When Cd substituting for Cu in BaCuBiSe3 [P-1] (1 in 6) is calculated with r2SCAN, the lattice constant a is 4.353 Å, the lattice constant b is 8.913 Å, the lattice constant c is 9.270 Å, the mean distance from the doped site to its 6 nearest neighbours is 2.804 Å and the change in volume per atom is 2.791 %.
We ran r2SCAN on Ba2Al [I4/mmm] and found that its lattice constant a is 4.259 Å and its lattice constant c is 15.05 Å.
When Co₄Ni₃Ag [No. 115] is calculated with r2SCAN, the lattice constant a is 3.623 Å and the lattice constant c is 6.990 Å.
We ran r2SCAN on substitutional In on the Zn site (site 2 of 3) in HgZn₃Se₂Te₂ [No. 160] (substituted fraction x = 1/12) and found that its lattice constant a is 4.283 Å, its lattice constant c is 42.09 Å, its mean distance from the doped site to its 4 nearest neighbours is 2.769 Å and its change in volume per atom is 2.465 %.
We ran r2SCAN on ScNi₅ [No. 191] and found that its lattice constant a is 4.704 Å, its lattice constant c is 3.917 Å, its density is 7.488 g/cm³, its mean distance to the nearest neighbour is 2.423 Å and its mean distance from Ni to its 6 nearest neighbours is 2.371 Å. In the lab, it shows a = 4.69, c = 3.887 Å (diffraction).
We ran r2SCAN on substitutional Cu on the Ti site in A15 Ti₃Ir [No. 223] (substituted fraction x = 1/24) and found that its lattice constant a is 4.981 Å, its mean distance from the doped site to its 14 nearest neighbours is 2.871 Å and its change in volume per atom is -0.904 %.
We ran r2SCAN on BaZnAl₂ [No. 166] and found that its lattice constant a is 4.352 Å, its lattice constant c is 19.16 Å, its density is 4.070 g/cm³, its mean distance to the nearest neighbour is 2.841 Å and its shortest distance between two atoms is 2.610 Å.
When substitutional S on the As site (site 1 of 5) in In₅GaAs₅Sb [No. 8] (substituted fraction x = 1/15) is calculated with r2SCAN, the lattice constant a is 15.99 Å, the lattice constant b is 4.329 Å, the lattice constant c is 10.29 Å, the mean distance from the doped site to its 4 nearest neighbours is 2.636 Å and the change in volume per atom is 0.417 %.
When ThSiSe [I4/mmm] is calculated with r2SCAN, the lattice constant a is 4.004 Å and the lattice constant c is 17.73 Å.
When substitutional N on the S site (site 1 of 5) in HgZn₆S₅Se₂ [No. 8] (substituted fraction x = 1/15) is calculated with r2SCAN, the lattice constant a is 6.668 Å, the lattice constant b is 3.850 Å, the lattice constant c is 22.69 Å, the mean distance from the doped site to its 4 nearest neighbours is 1.967 Å and the change in volume per atom is -2.550 %.
When substitutional Cd on the Al site in RbAlC₂O₆ [No. 148] (substituted fraction x = 1/4) is calculated with r2SCAN, the lattice constant a is 4.784 Å, the lattice constant c is 19.46 Å, the mean distance from the doped site to its 6 nearest neighbours is 2.224 Å and the change in volume per atom is 5.496 %.
When IrInO₄ [No. 14] is calculated with r2SCAN, the lattice constant a is 5.708 Å, the lattice constant b is 4.698 Å and the lattice constant c is 5.534 Å.
We ran r2SCAN on substitutional In on the Ga site (site 1 of 4) in Ga₄Al₄NP₇ [No. 1] (substituted fraction x = 1/8) and found that its lattice constant a is 3.814 Å, its lattice constant b is 6.573 Å, its lattice constant c is 12.59 Å, its mean distance from the doped site to its 4 nearest neighbours is 2.483 Å and its change in volume per atom is 1.683 %.
When W₁₁Mo₅ [No. 6] is calculated with r2SCAN, the lattice constant a is 6.326 Å, the lattice constant b is 6.327 Å and the lattice constant c is 6.328 Å.
We ran r2SCAN on LiSn₂BiSe₄ [No. 10] and found that its lattice constant a is 7.190 Å, its lattice constant b is 4.206 Å and its lattice constant c is 7.202 Å.
When substitutional vanadium on the Mn site (next to 4 Fe, 4 Mn and 4 Ni) in Mn₃Fe₃PtNi [No. 99] (substituted fraction x = 1/12) is calculated with PBEsol (remark: doubtful), the lattice constant a is 3.550 Å, the lattice constant c is 7.095 Å, the mean distance from the doped site to its 12 nearest neighbours is 2.505 Å and the change in volume per atom is 0.319 %.